Computed values

KFeSe2 (No. 15) by r2SCAN -> lattice constant a 7.359 Å, lattice constant b 11.78 Å, lattice constant c 5.665 Å, density 3.734 g/cm³, mean distance to the nearest neighbour 2.624 Å, β of the conventional cell 113.6 °
chromous chloride (CrCl2) (No. 34), under biaxial strain of -0.8% in the (001) plane by PBEsol -> hole mass (harmonic mean over directions) 5.496 m_e, largest spin moment on one atom 3.240 μB, energy relative to the unstrained cell 0.248 meV/atom, mean in-plane stress, positive in tension -0.257 GPa [experiment: unstrained CrCl2 (distorted rutile, Pnnm): ordered moment = 3.86 μB (for Cr)]
Be3VO4 (No. 221) by r2SCAN -> formation energy -2.06 eV per atom
GeZrO3 (Amm2) by PBE -> volume 14.5 Å³ per atom
Li3BiSe3 (No. 161) by PBEsol -> volume 21.8 Å³ per atom
HfTiSi2 (No. 31) by PBE -> lattice constant a 3.716 Å, lattice constant b 6.715 Å, lattice constant c 5.144 Å, density 7.311 g/cm³, mean distance to the nearest neighbour 2.534 Å, shortest distance from Ti to its first shell of neighbours 2.584 Å
Er2Mn6P3 (No. 141) by PBE -> lattice constant a 3.853 Å, lattice constant c 42.80 Å
LaYCr2O6 (R3), +1% uniaxial strain along [0001] by PBE -> lattice constant a 5.506 Å, lattice constant c 13.24 Å, density 6.133 g/cm³, mean distance to the nearest neighbour 2.048 Å, shortest distance from Cr to its first shell of neighbours 1.975 Å, longest distance from Cr to its first shell of neighbours 2.002 Å
wurtzite magnesia (No. 186) by HSE06 -> calculated band gap 5.01 eV [experiment: MgO (Fm-3m): band gap = 7.7 eV (approximate)]
LiCo2AlO4 (No. 12) by MACE-MPA-0 (machine-learned potential) -> bulk modulus 154 GPa
YCuSe2 (No. 14), under biaxial strain of -1.5% in the (100) plane by PBEsol -> mean electron effective mass 0.25 electron masses
Hg3SeTe2 (No. 156) by r2SCAN+D3(BJ) -> volume 32.9 Å³ per atom
MnCo3 (R-3m), -0.5% biaxial strain in the (0001) plane by MEAM (force field) -> energy relative to the unstrained cell 0.697 meV/atom, mean in-plane stress, positive in tension -2.013 GPa
TlGaTe2 (I4/mcm) by LDA -> volume 28.2 Å³ per atom [experiment: volume = 30.48 Å³/atom (diffraction)]
CdHg2Zn2S5 (Imm2), +0.75% biaxial strain in the (010) plane by Stillinger-Weber (force field) -> energy relative to the unstrained cell 0.958 meV/atom, mean in-plane stress, positive in tension 0.901 GPa
wurtzite boron phosphide (No. 186), under biaxial strain of -0.5% in the (0001) plane by RPBE -> mean electron effective mass 0.35 electron masses [experiment: unstrained BP (zincblende, F-43m): electron mass = 0.67 m_e (300 K)]
Sn2Ge3SiN8 (No. 12) by MACE-MPA-0 (machine-learned potential) -> bulk modulus 191 GPa
LiBiHfTiO6 (No. 216), under 3 GPa pressure by r2SCAN -> lattice constant a 7.877 Å, density 7.316 g/cm³, mean distance to the nearest neighbour 2.102 Å, shortest distance from Hf to its first shell of neighbours 2.019 Å, longest distance from Hf to its first shell of neighbours 2.019 Å, change in volume -1.516 %
Al2PAs (R3m) by r2SCAN+rVV10 -> hole mass (harmonic mean over directions) 0.336 m_e
rock-salt zirconium monoarsenide by SevenNet-l3i5 (machine-learned potential) -> bulk modulus 123 GPa
CaCdMnO4 (No. 107) by PBEsol -> net magnetic moment 0.00 μB per atom
PbCdSSe (P3m1) by r2SCAN -> formation energy -0.62 eV per atom
SnGe (R-3m) by PET-OMat-S (machine-learned potential) -> volume 30.4 Å³ per atom
carbon dioxide (CO2) (No. 227) by WC -> calculated band gap 4.02 eV
VNb2TaO8 (Pm), +6.75% shear strain between [010] and [100] by r2SCAN -> density of states within about 0.4 eV of the Fermi level 0.384 states/eV per atom, spin polarisation near the Fermi level 41.98 %, largest spin moment on one atom 1.931 μB
cadmium tin arsenide (CdSnAs2) (No. 115) by r2SCAN+D3(BJ) -> calculated band gap 0.00 eV [experiment: CdSnAs2 (chalcopyrite, I-42d): band gap = 0.26 eV]
type-VIII clathrate silicon, under 1 GPa pressure by PBE0@PBE -> calculated band gap 2.49 eV [experiment: Si (Fd-3m) at ambient pressure: band gap = 1.1 eV (bulk)]
calcium metaantimonate (CaSb2O6) (No. 225) by PBE -> shear modulus (Hill average) 104.0 GPa, Young's modulus (Hill average) 256.1 GPa, elastic constant C12 56.24 GPa, elastic constant C44 79.82 GPa, transverse speed of sound in a polycrystal 4.468 km/s, elastic Debye temperature 619.8 K
Pb2HfTiO6 (Pmm2), +0.5% biaxial strain in the (001) plane by PBEsol (remark: without LO-TO splitting) -> highest zone-center phonon frequency 711 cm⁻¹
LuSi2TaO8 (No. 82) by PBEsol (remark: doubtful: it includes the strain energy of another functional's geometry) -> formation energy -2.97 eV per atom
In2CO (No. 156) by optB88-vdW (remark: without LO-TO splitting) -> highest zone-center phonon frequency 503 cm⁻¹
InGa2N3 (No. 8) by PBE -> volume 13.2 Å³ per atom